{"formula": "intermetallic RuNi₄Al₅", "sg": "#123", "case": "+1.5% uniaxial strain along [001], other dimensions held", "xc": "GGA-PBEsol", "density of states within about 0.2 eV of the Fermi level [states/eV per atom]": 0.435, "energy relative to the unstrained cell [meV/atom]": 2.029, "uniaxial stress, positive in tension [GPa]": 3.655}
{"formula": "Cd2SnO4", "sg": "Fddd", "xc": "r2SCAN+D3(BJ)", "volume [Å³ per atom]": 14, "experiment": "Cd2SnO4 (Pbam): volume 12.51 Å³/atom (diffraction)"}
{"formula": "Ag2In3Sn", "sg": "C2/m", "xc": "optB88-vdW", "density of states within about 0.2 eV of the Fermi level [states/eV per atom]": 0.449}
{"formula": "Ge2Bi2S5", "case": "sheet", "xc": "HSE06", "mean electron mass [electron masses]": 0.16}
{"formula": "BiScOS2", "sg": "P4/nmm", "xc": "r²SCAN", "volume [Å³ per atom]": 19}
{"formula": "HfTiAsSb", "sg": "P3m1", "case": "P3m1 order with 38% unlike pairs", "xc": "HSE12", "remark": "doubtful: it includes the strain energy of another functional's geometry", "energy relative to the P63mc order [meV/atom]": -108.5}
{"formula": "intermetallic Cu₄AgAl₅", "sg": "#123", "case": "+1.2% uniaxial strain along [110]", "xc": "r2SCAN+SOC", "calculated band gap [eV]": 0.0}
{"formula": "Sb4S3Se2Te", "sg": "P3m1", "case": "+0.75% uniaxial strain along [1-100]", "xc": "BEEF-vdW", "calculated band gap [eV]": 0.4}
{"formula": "Si₂S₃Se", "sg": "#2", "case": "P-1 order with 50% unlike pairs", "xc": "LDA", "hole mass (harmonic mean over directions) [m_e]": 1.648}
{"formula": "SnSi₂C₂", "sg": "#160", "xc": "TM", "density of states within about 0.2 eV of the Fermi level [states/eV per atom]": 0.126}
{"formula": "intermetallic MoCo₂Pt", "sg": "#139", "case": "at 2.5 GPa", "xc": "TPSS", "density of states within about 0.4 eV of the Fermi level [states/eV per atom]": 1.023, "largest spin moment on one atom [μB]": 1.205}
{"formula": "SnZr2Se3Te2S", "sg": "Cm", "xc": "r2SCAN+D3(BJ)", "mean distance from the Sn site to its 6 nearest neighbours [Å]": 2.803}